* orthorhombic Cu₃Pt (No. 44), on the lattice of Ru3Pt: GGA-PBEsol avg. NN distance r_NN 2.661 Å, mean Cu-site bond distance (CN = 12) 2.688 Å
* orthorhombic F₂Ge (No. 62): MACE-MPA-0+D3(BJ) (machine-learned potential) volume 17.4 Å3/atom; vs experiment: F2Ge (P212121): volume = 16.73 Å³/atom (diffraction)
* monoclinic ordered Hf₀.₂₅Zr₀.₇₅S₂ (No. 15): MACE-MPA-0+D3(BJ) (machine-learned potential) (remark: without LO-TO splitting) ω_max(Γ) 366 1/cm
* cubic F₃Y (No. 225): GGA-PBEsol calculated band-gap energy 5.85 eV